DFT results

HSE06 gives a (100)-oriented surface of Al3As2P (space group C2) (5.9 Å thick) an average nearest-neighbor distance of 2.373 angstrom, a vertical distance between the film's topmost and bottommost nuclei of 4.521 angstrom and a minimum distance between any two atoms of 2.325 angstrom.
SCAN0 predicts that a neutral Se interstitial in Cd3Hg2Se5 (space group Cm) (30-atom cell) (remark: doubtful) has a calculated maximum bandgap in the neighbourhood of the Fermi energy of 1.276 eV and a calculated energy gap between occupied and unoccupied states of 1.276 eV.
HISS gives ErGa4V2 (space group I4/mmm) a calculated band gap E_g of 0.0 eV.
Experiment gives BaNiO5Yb2 (Immm) a volume of 13.11 Å³/atom (diffraction). HSE06 predicts that BaNiO5Yb2 (space group Immm) (remark: doubtful: the pseudopotential, basis or grid may have caused an error) has an average volume per atom of 13 Å3/atom.
PET-MAD-S 1.6 (machine-learned potential) predicts that a (11-20)-oriented surface of Ag2BaPd (space group R-3m) (9.3 Å thick) has a surface energy per unit area of 0.8 J/m2.
r2SCAN gives ordered Sr1.5Ca0.5Pd2CuGe3 (space group Cm) an average volume per atom of 21 Å3/atom.
r²SCAN+SOC gives a (001)-oriented surface of Ga2N7Sc5 (space group C2/m) (13.7 Å thick) an ionization energy of 3.7 eV.
r2SCAN gives SbSe2SnY4 (space group P2/m) a mean Se–neighbor distance (6 nearest neighbors) of 2.991 angstrom.
rVV10 gives a neutral S vacancy (site 4 of 6) in TaW2S6 (space group Cm) (27-atom cell, from the pure elements) a formation energy E_f of 3.2 eV.
r2SCAN gives a (100)-oriented surface of AuBaMg (space group P4/nmm) (13.4 Å thick) a surface energy per unit area of 0.7 J/m2.
HSE06 predicts that the (010) surface of MgCN2 (space group Pnma) (8.1 Å film) has an electron affinity (EA) of 1.5 eV.
PET-MAD-S 1.6 (machine-learned potential) predicts that Ag2BaInMg (space group I-4m2) has an average volume per atom of 26 Å3/atom.